Calculated properties

IF5 (space group Cmc21), +3% biaxial strain in the (001) plane | PET-OMat-S+D3(BJ) (machine-learned potential) | V/N: 17.7 Å^3/atom [observed: unstrained IF5 (C2/c): volume = 15.91 Å³/atom (diffraction)]
Pb2ZnF6 (space group I4/mmm) | HSE | computed electronic band gap: 5.36 eV
Zr4VC4 (space group I4/m) | PET-OMat-S (machine-learned potential) | elastic stiffness constant C44: 101.8 GPa | νH: 0.221 | vL (polycrystal): 7.279 km s⁻¹ | polycrystalline transverse sound velocity: 4.354 km s⁻¹ | Debye temperature derived from elastic moduli: 601.1 K
monoclinic SrCF (space group C2/m, no. 12), under biaxial strain of -4.5% in the (001) plane, other dimensions fixed | HSE | average distance from each atom to its closest neighbor: 2.045 Å | minimum first-shell coordination distance d_min of C: 1.243 Å | maximum distance from C to its first-shell neighbors: 1.243 Å
orthorhombic In2Sb2Se3Te3 (space group Imm2, no. 44) | GGA-PBEsol (remark: doubtful: it relaxed to a cell whose proportions differ from the given one's by over 8%) | V/N: 27.4 Å^3/atom
orthorhombic C2N2S3 (space group Pnma, no. 62), at 6 GPa | rVV10 (remark: doubtful) | effective mass of electrons: 0.66 m_e
θ-Al2O3 (space group C2/m), +3.38% shear strain between [100] and [010] | DD-r²SCANH | computed lowest direct band-gap energy E_dir: 8.742 eV [observed: unstrained Al2O3 (R-3c): band gap = 9.0 eV]
orthorhombic Ag5Pd3Al (space group Imm2, no. 44) | GGA-PBEsol | DOS near EF (about ±0.2 eV): 0.301 states/eV per atom
BaPb2 (space group P-3m1) | PET-OMAD-S (machine-learned potential) | V/N: 36.5 Å^3/atom
tetragonal lead(II,IV) oxide (space group P42/mbc, no. 135), ε_biax = -2% in the (100) plane | GGA-PBEsol | energy relative to the unstrained structure: 2.244 meV atom⁻¹ | mean in-plane stress σ∥ (positive = tensile): -0.924 GPa
rhombohedral VTiCN (space group R3m, no. 160), at the lattice parameters of VHfCN | optB88-vdW | computed electronic band gap: 0.00 eV
tetragonal CaMnO2 (space group P4/mmm, no. 123) | r²SCAN (remark: not the ground state) | ρ: 4.342 g/cm^3 | average distance from each atom to its closest neighbor: 2.086 Å | a-axis length: 3.880 Å | c-axis lattice parameter: 3.227 Å | average nearest-neighbor distance at the 4-coordinate Mn site: 1.940 Å
orthorhombic Al2STe2 (space group Imm2, no. 44) | PET-OMAD-S (machine-learned potential) | V/N: 28.2 Å^3/atom
tetragonal Mn5Mo2 (space group I4/mmm, no. 139) | HSE | magnetization M: 2.97 μB per atom
orthorhombic IrGa2O6 (space group Pnnm, no. 58), +2% uniaxial deformation along [100] | r²SCAN | DOS near EF (about ±0.4 eV): 0.458 states/eV per atom | energy relative to the unstrained structure: 1.240 meV atom⁻¹ | axial stress under uniaxial loading (tensile positive): 1.959 GPa
rhombohedral Mn3CdO4 (space group R-3m, no. 166) | HSE | computed electronic band gap: 2.30 eV